{"formula": "potassium lanthanum titanium oxide KLaTi₂O₆", "sg": "No. 38", "case": "-0.5% equibiaxial strain in (001)", "xc": "PET-OMAD-S (machine-learned potential)", "E(ε) − E(0) [meV per atom]": 0.657, "average in-plane stress (tensile positive) [GPa]": -1.735}
{"formula": "L10 NiFe", "case": "+3% biaxial strain in (110), no Poisson relaxation", "xc": "DFT (PBEsol)", "magnetization M [μB/atom]": 1.6, "expt.": "unstrained Fe0.5Ni0.5 (alloy, Fm-3m): saturation moment per atom 1.65 μB (magnetisation)"}
{"formula": "yttrium indium gallium oxide Y₂InGaO₆", "sg": "No. 187", "xc": "DFT-LDA", "mean atomic volume [A^3/atom]": 13}
{"formula": "AlBN₂", "sg": "No. 156", "xc": "GW (G0W0 from PBE)", "calculated bandgap energy [eV]": 5.6}
{"formula": "Ca3GeS", "sg": "Pnma", "xc": "DFT (PBEsol)", "longitudinal sound velocity vl (polycrystalline) [km s⁻¹]": 5.135, "transverse elastic wave velocity in the polycrystal [km s⁻¹]": 2.831, "elastic Debye temperature θD [K]": 313.6}
{"formula": "SrCaAsI", "sg": "No. 25", "xc": "rev-vdW-DF2", "E_form [eV atom⁻¹]": -1.2}
{"formula": "K₁₀N₃I", "sg": "No. 187", "xc": "DFT (PBEsol)", "a [Å]": 10.38, "unit-cell parameter c [Å]": 5.434, "density ρ [g cm⁻³]": 1.834, "average distance from each atom to its closest neighbor [Å]": 2.885, "shortest bond length from I to its first coordination sphere [Å]": 3.969, "longest I bond length in the first coordination shell [Å]": 3.969}
{"formula": "lanthanum zinc tin oxide La₂ZnSnO₆", "sg": "No. 148", "xc": "DFT (PBE)", "E_form [eV atom⁻¹]": -2.5}
{"formula": "intermetallic MnPd", "sg": "No. 194", "xc": "DFT (PBE)", "remark": "not the ground state", "magnetization M [μB/atom]": 2.1}
{"formula": "magnesium manganese oxide MgMnO₂", "sg": "No. 8", "xc": "DFT (PBE)", "remark": "not the ground state; doubtful: the gap is so narrow that the bands may be inverted", "conduction-band effective mass [mₑ]": 0.24}
{"formula": "tantalum molybdenum boride TaMo₂B₆", "sg": "No. 191", "case": "under +3% shear between [112̄0] and [11̄00]", "xc": "DFT (PBEsol)", "remark": "doubtful", "E(ε) − E(0) [meV per atom]": 5.010}
{"formula": "Pb2CuCdO4", "sg": "P4/mmm", "case": "at 1.5 GPa", "xc": "r²SCAN+SOC", "DOS within ~0.2 eV of EF [states/eV per atom]": 0.102}
{"formula": "Hf₅S₉Se", "sg": "No. 156", "xc": "PBE+D3(BJ)", "calculated Eg (direct) [eV]": 1.321}
{"formula": "Au₃PS₄", "sg": "No. 31", "xc": "HSE06 hybrid DFT", "calculated Eg (direct) [eV]": 2.225}
{"formula": "molybdenum platinum sulfide MoPtS₄", "sg": "No. 187", "case": "lattice parameters set to MoPtSe₄ values", "xc": "rVV10", "calculated bandgap energy [eV]": 0.0}
{"formula": "tin tungsten sulfide SnWS₄", "sg": "No. 187", "xc": "r2SCAN meta-GGA", "remark": "doubtful: it includes the strain energy of another functional's geometry", "E_form [eV atom⁻¹]": -0.4}
{"formula": "Ca₆P₃Br₂Cl", "sg": "No. 157", "xc": "PET-OMAD-S (machine-learned potential)", "C11 [GPa]": 61.91, "C12 [GPa]": 20.76, "C13 [GPa]": 22.86, "C33 [GPa]": 72.14, "C44 [GPa]": -0.60}
{"formula": "NaAsF₆", "sg": "No. 225", "xc": "DFT (PBE)", "mean atomic volume [A^3/atom]": 17}
{"formula": "Sb₂Se₃", "sg": "No. 12", "xc": "PET-OMat-S (machine-learned potential)", "remark": "doubtful: it includes the strain energy of another functional's geometry", "E_form [eV atom⁻¹]": -0.2, "expt.": "Sb2Se3 (Pnma): formation enthalpy -30.5 kcal/mol (298 K, high-temperature calorimetry)"}
{"formula": "SnZrGe₂Si₂N₈", "sg": "No. 6", "case": "+3% equibiaxial strain in (010)", "xc": "DFT (PBE)", "E(ε) − E(0) [meV per atom]": 24.83, "average in-plane stress (tensile positive) [GPa]": 9.650}
{"formula": "indium gallium aluminum antimonide InGa₂AlSb₄", "sg": "No. 25", "xc": "PBE+D3(BJ)", "remark": "doubtful: it includes the strain energy of another functional's geometry", "E_form [eV atom⁻¹]": -0.1}
{"formula": "cadmium hafnium titanium oxide Cd₂HfTiO₆", "sg": "No. 146", "xc": "WC", "mean atomic volume [A^3/atom]": 12}
{"formula": "GeSi7C8", "sg": "P3m1", "xc": "CHGNet 0.3.0 (machine-learned potential)", "mean atomic volume [A^3/atom]": 11}
{"formula": "BaZrGe₂O₇", "sg": "No. 74", "xc": "DFT (PBEsol)", "calculated bandgap energy [eV]": 2.2}
{"formula": "LiCaLaHf3O9", "sg": "P3m1", "xc": "MACE-MPA-0 (machine-learned potential)", "E_form [eV atom⁻¹]": -3.4}
{"formula": "tantalum vanadium molybdenum selenide TaV₂MoSe₆", "sg": "No. 146", "case": "+2.25% equibiaxial strain in (0001)", "xc": "DFT (PBEsol)", "remark": "doubtful", "DOS within ~0.2 eV of EF [states/eV per atom]": 0.480, "largest local spin magnetic moment μ_spin [μB]": 1.930}
{"formula": "indium nitride InN", "sg": "No. 187", "case": "starting from the P6̄m2 structure", "xc": "GFN1-xTB (tight binding)", "remark": "doubtful: it relaxed to a cell whose proportions differ from the given one's by over 8%", "mean atomic volume [A^3/atom]": 17, "expt.": "InN (P63mc): volume 15.39 Å³/atom (diffraction)"}
{"formula": "tungsten titanium vanadium oxide W₂TiVO₈", "sg": "No. 71", "case": "-1.2% equibiaxial strain in (001)", "xc": "PET-OMat-S (machine-learned potential)", "remark": "not the ground state; doubtful: it relaxed to a cell whose proportions differ from the given one's by over 8%", "mean atomic volume [A^3/atom]": 11}
{"formula": "CoNi3Cu8", "sg": "Pm-3m", "xc": "SevenNet-l3i5 (machine-learned potential)", "E_form [eV atom⁻¹]": 0.4}
{"formula": "HgHF", "sg": "No. 216", "xc": "DFT (PBEsol)", "calculated bandgap energy [eV]": 0.6}
{"formula": "zinc blende SiC", "case": "+1.5% equibiaxial strain in (111)", "xc": "GLLB-SC", "conduction-band effective mass [mₑ]": 0.31, "expt.": "unstrained SiC (zincblende, F-43m): electron mass 0.31 m_e"}
{"formula": "InGa₂N₂As", "sg": "No. 156", "case": "-2% equibiaxial strain in (112̄0)", "xc": "PET-MAD-S 1.6 (machine-learned potential)", "mean atomic volume [A^3/atom]": 16}